We ran DFT-HSE06 on BiSc2AlN4 (space group Pmmm) and found that its lowest optical phonon at the zone centre (negative if imaginary) is -231.8 cm⁻¹. When Sc3Zr2TiCo6 (space group Cmmm) (+2.4% biaxial strain in the (001) plane) is calculated with DFT-r2SCAN (remark: doubtful), the lowest optical phonon at the zone centre (negative if imaginary) is 107.8 cm⁻¹. We ran DFT-PBEsol on cubic RbK₂P (rubidium potassium phosphide) (space group Fm3̄m, no. 225) and found that its lowest optical phonon at the zone centre (negative if imaginary) is 71.24 cm⁻¹ and its birefringence (extraordinary less ordinary index) is 0.000. We ran HSE03 on Na2Se (space group P-3m1) and found that its lowest optical phonon at the zone centre (negative if imaginary) is 106.2 cm⁻¹. When Ca$_2$CdO$_3$ (space group Immm) is calculated with SevenNet-0 (machine-learned potential), the lowest optical phonon at the zone centre (negative if imaginary) is 115.7 cm⁻¹. When Pd$_3$In (space group Pm$\bar{3}$m) (-0.75% isotropic strain within the (111) plane) is calculated with DFT-HSE06, the lowest optical phonon at the zone centre (negative if imaginary) is 118.5 cm⁻¹. We ran PET-MAD-S 1.6 (machine-learned potential) on LiMgPtAs (space group F$\bar{4}$3m) (constrained to the LiMgPtSb lattice) and found that its lowest optical phonon at the zone centre (negative if imaginary) is -51.56 cm⁻¹. When rhombohedral ordered In₀.₂Ga₀.₂Al₀.₆As (space group R3m) is calculated with DFT-r2SCAN, the lowest optical phonon at the zone centre (negative if imaginary) is 41.79 cm⁻¹, the mean lattice thermal conductivity at 300 K is 24.72 W/(m K), the lattice thermal conductivity across the c axis at 300 K is 30.64 W/(m K) and the mean lattice thermal conductivity at 300 K with a single isotope of each element is 24.86 W/(m K). When Cd$_3$Zn$_2$Al (space group Cmmm) is calculated with DFT-PBEsol, the lowest optical phonon at the zone centre (negative if imaginary) is -34.64 cm⁻¹. We ran DFT-r2SCAN on Cu3Au-type Pt$_3$Ni and found that its lowest optical phonon at the zone centre (negative if imaginary) is 118.8 cm⁻¹. When TlSnSe$_3$ (space group P$\bar{3}$1m) is calculated with r²SCAN+D3(BJ), the lowest optical phonon at the zone centre (negative if imaginary) is 26.35 cm⁻¹. We ran MACE-MPA-0 (machine-learned potential) on Sr2Ru4Ge2AsP (space group Amm2) (-2% biaxial strain in the (100) plane) and found that its lowest optical phonon at the zone centre (negative if imaginary) is 89.08 cm⁻¹. We ran r²SCAN+D3(BJ) on Mg$_3$CdO$_4$ (space group Pmmm) (-0.75% [100] uniaxial strain) and found that its lowest optical phonon at the zone centre (negative if imaginary) is 127.8 cm⁻¹, its mean electronic relative permittivity is 3.549 and its long-wavelength refractive index (mean over directions) is 1.884. When Y$_2$Ru$_2$Zn (space group Immm) (+3.6% shear deformation between [010] and [100]) is calculated with DFT-r2SCAN, the lowest optical phonon at the zone centre (negative if imaginary) is 103.9 cm⁻¹. We ran DFT-PBEsol on NaAg$_4$Br$_5$ (space group I4/mmm) (+0.8% isotropic strain within the (001) plane) and found that its lowest optical phonon at the zone centre (negative if imaginary) is 18.95 cm⁻¹. We ran DFT-HSE06 on Cs$_2$AlH$_5$ (space group P4/mmm) and found that its lowest optical phonon at the zone centre (negative if imaginary) is 54.31 cm⁻¹. When ZnS (space group R3m) is calculated with DFT-r2SCAN, the lowest optical phonon at the zone centre (negative if imaginary) is 57.64 cm⁻¹, the mean electronic relative permittivity is 5.407, the long-wavelength refractive index (mean over directions) is 2.325 and the birefringence (extraordinary less ordinary index) is 0.012. Experiment gives ZnS (sphalerite, F-43m) a refractive index of 2.37 (at 589 nm). Experiment gives ZnS (wurtzite, P63mc) a size of the birefringence of 0.02. Experiment gives ZnS (zincblende, F-43m) an electronic permittivity of 5. We ran SevenNet-0 (machine-learned potential) on CdCu$_2$SnTe$_3$Se (space group Cm) and found that its lowest optical phonon at the zone centre (negative if imaginary) is 42.80 cm⁻¹. We ran SevenNet-0+D3(BJ) (machine-learned potential) on SiHF$_3$ (space group Cmc2$_1$) (at p = 6 GPa) and found that its lowest optical phonon at the zone centre (negative if imaginary) is 45.50 cm⁻¹. We ran HSE06+D3(BJ) on CS$_2$ (space group R$\bar{3}$c) (at p = 4 GPa) and found that its lowest optical phonon at the zone centre (negative if imaginary) is 28.77 cm⁻¹. We ran SevenNet-l3i5+D3(BJ) (machine-learned potential) on ScAl$_2$CNO (space group R$\bar{3}$m) (-1.5% [11$\bar{2}$0] uniaxial strain) and found that its lowest optical phonon at the zone centre (negative if imaginary) is 106.3 cm⁻¹. We ran SevenNet-0 (machine-learned potential) on HfTi$_2$SnC$_4$ (space group P3m1) and found that its lowest optical phonon at the zone centre (negative if imaginary) is 66.61 cm⁻¹. We ran DFT (LDA) on dry ice (CO$_2$) (at p = 6 GPa) and found that its lowest optical phonon at the zone centre (negative if imaginary) is 120.9 cm⁻¹. We ran DFT-HSE06 on AgScGeS$_4$ (space group I$\bar{4}$) and found that its lowest optical phonon at the zone centre (negative if imaginary) is 50.73 cm⁻¹. We ran DFT-PBEsol on Zn8Se5Te3 (space group P3m1) and found that its lowest optical phonon at the zone centre (negative if imaginary) is 22.14 cm⁻¹, its mean lattice thermal conductivity at 300 K is 8.657 W/(m K), its lattice thermal conductivity across the c axis at 300 K is 9.606 W/(m K), its lattice thermal conductivity along the c axis at 300 K is 6.760 W/(m K) and its mean lattice thermal conductivity at 300 K with a single isotope of each element is 8.989 W/(m K). We ran DFT-PBEsol on akimotoite (MgSiO$_3$) (space group R$\bar{3}$) (+1.5% [1$\bar{1}$00] uniaxial strain) and found that its lowest optical phonon at the zone centre (negative if imaginary) is 276.3 cm⁻¹, its mean electronic relative permittivity is 3.216 and its long-wavelength refractive index (mean over directions) is 1.793. When unstrained MgSiO3 (Pbca) is measured, the electronic permittivity is 2.76 (along a, 60 K, polarised infrared reflectance). When unstrained MgSiO3 (phase not stated) is measured, the refractive index is 1.65 (at 589 nm). We ran r²SCAN+D3(BJ) on Hf$_2$PtS$_4$Se$_2$ (space group P3m1) and found that its lowest optical phonon at the zone centre (negative if imaginary) is 19.76 cm⁻¹. We ran MACE-MPA-0 (machine-learned potential) on Ba$_2$Sr$_2$InGa$_3$Al$_4$ (space group I4mm) (+4.5% shear deformation between [110] and [001]) and found that its lowest optical phonon at the zone centre (negative if imaginary) is 56.51 cm⁻¹. When Ge$_2$In$_2$Te$_5$ (space group P$\bar{3}$m1) is calculated with r²SCAN+rVV10, the lowest optical phonon at the zone centre (negative if imaginary) is 26.84 cm⁻¹. We ran DFT-r2SCAN on FeCo2NiN (space group P4/mmm) and found that its lowest optical phonon at the zone centre (negative if imaginary) is 137.8 cm⁻¹. When K$_2$YBiS$_4$ (space group P2/m) (+0.75% [100] uniaxial strain) is calculated with DFT-r2SCAN, the lowest optical phonon at the zone centre (negative if imaginary) is 53.96 cm⁻¹. When TiNiAs (space group P6$_3$/mmc) is calculated with HSE12s, the lowest optical phonon at the zone centre (negative if imaginary) is -152.8 cm⁻¹.